r²SCAN predicts that CsTa3O6(0001) (space group P63/mcm, hexagonal) (remark: may be polar) has a surface formation energy of 0.62 J m-2.

r2SCAN+rVV10 predicts that NaGaTi2O6(010) (space group Cmcm, orthorhombic) has an ionization potential (semilocal DFT) of 5.77 eV and a semi-local DFT electron affinity (EA) of 2.25 eV.

DD-r2SCANH with spin-orbit coupling predicts that CuZn2ScO4 (space group P-3m1, trigonal) has an excess of the smallest direct bandgap over the fundamental bandgap at the DD-r2SCANH level of 0.74 eV.

r²SCAN gives Nb7C6Sb2 (space group P-3m1, trigonal) a magnetization M of 0.00 μB/atom.

r2SCAN+rVV10 predicts that HgAl2SiSe4S2 (space group P-4, tetragonal) has a formation enthalpy of -0.71 eV per atom.

In the lab, CaIrO3 (Pnma) shows a bulk modulus of 198 GPa (single crystal, single-crystal compression to 8 GPa). r²SCAN predicts that CaIrO3 (calcium iridate) (space group Pnma, orthorhombic) has a bulk modulus K of 130 GPa.

the study of adsorption in HSE06+D4 (starting from r2SCAN's structures) gives M'-type gadolinium tantalate(010) (slab: large) an OH adsorption energy (HSE06+D4) of 2.00 eV.

r2SCAN+rVV10 gives Ga4AsPS3(120) (space group Pca21, orthorhombic) (remark: perhaps lowered by a distortion) a surface formation energy of 0.67 J m-2.

r²SCAN gives the (130) surface of Zr3Ni (space group Cmcm) (no spin) a workfunction of 3.82 eV.

HSE06 gives Cu2ThTi2O7 (space group P42212) a formation enthalpy of -2.69 eV per atom.

r²SCAN gives Ta12Nb3Hg3N7(0001) (space group P-31m, trigonal) a surface formation energy of 1.60 J m-2.

r²SCAN predicts that RhAlGe (space group F-43m, cubic) has a bulk modulus K of 147 GPa.

r2SCAN+D4 predicts that Ta5SeS (space group P4/nmm, tetragonal) has a density of 13.41 g/cm³, an energy relative to competing phases of 26 meV/atom and a total DOS at the Fermi energy of 0.54 per eV per atom.

HSE06 gives Li2LaScO4 (space group I-42m, tetragonal) an average volume per atom of 12.2 Å³ per atom.

r2SCAN0 gives BeAl15Hf7O36(AsO4) (space group P1, triclinic) a density of 5.67 g/cm³ and an energy relative to competing phases of 123 meV/atom.

HSE06 gives Sn2Te5 (space group C2/m, monoclinic) a computed band gap of 0.39 eV.

r2SCAN+U predicts that Mn6VSi11O30 (space group P-1, triclinic) (remark: the magnetic order is undecided) has a maximum magnetic moment on an individual atom of 4.20 μ_B, a Js of 0.27 T and an energy of the lowest non-ferromagnetic order relative to the ferromagnetic state of -1 meV per magnetic atom.

HSE06 gives Rb5Ti4O6F9 (space group Cm) a computed band gap of 4.00 eV.

HSE06 predicts that InGa4Sb5 (space group Imm2) has a magnetization M of 0.00 μB/atom.

r²SCAN predicts that the (0001) surface of Hf3Cd2N2 (space group R-3m) (remark: on (0001), nearest to Cd) has a dissociative adsorption barrier of gas-phase H2 (r2SCAN) of 0.78 eV.

Experiment gives Y2Si2O7 (C2/m) a volume of 12.92 Å³/atom (280 K, diffraction). r2SCAN+rVV10 gives Y2Si2O7 (yttrium pyrosilicate) (space group C2/c, monoclinic) an average volume per atom of 12.0 Å³ per atom.

r²SCAN predicts that RbRh8Al6Te2 (space group P4/mmm) has a formation enthalpy of -0.99 eV per atom.

r²SCAN predicts that BaMg2Bi2(11-22) (space group P-3m1, trigonal) has a surface formation energy of 0.55 J m-2.

r2SCAN+rVV10 gives ZnInAlO4 (space group P2/m) an average volume per atom of 11.1 Å³ per atom.

r²SCAN predicts that MnCo6Al5 (space group Cmmm, orthorhombic) has a shear elastic modulus of 114 GPa and an elastic modulus of 283 GPa.

r²SCAN gives Ca2Sn3GeP4 (space group R-3m, rhombohedral) a weighted surface energy of the Wulff shape of 0.27 J m-2, a proportion of the equilibrium particle surface occupied by the dominant facet type of 54 %, a flatness of the equilibrium crystal shape of 2.33, an elongation of the equilibrium crystal habit of 1, an equilibrium morphology sphericity of 0.76 and a formation energy of a 5 nm nanoparticle of -0.495 eV per atom.

r²SCAN gives Ti5Os4 (space group R-3, rhombohedral) a formation enthalpy of -0.72 eV per atom.

r2SCAN+rVV10 predicts that Ti3N4 (titanium(IV) nitride) (space group Pm-3m, cubic) has a magnetization M of 0.11 μB/atom.

HSE06 predicts that Rb2CaHfO4 (space group Pbcm, orthorhombic) has a computed Eg (direct) of 5.55 eV.

r²SCAN gives BaLu2Se4 (space group Pnma, orthorhombic) a formation enthalpy of -2.23 eV per atom.

HSE06 gives Fr2O (francium oxide) (space group R-3m, rhombohedral) a computed band gap of 1.67 eV.

r²SCAN predicts that Cd15PdTe15(11-1) (space group Pc, monoclinic) (remark: perhaps lowered by a distortion) has a surface formation energy of 0.32 J m-2.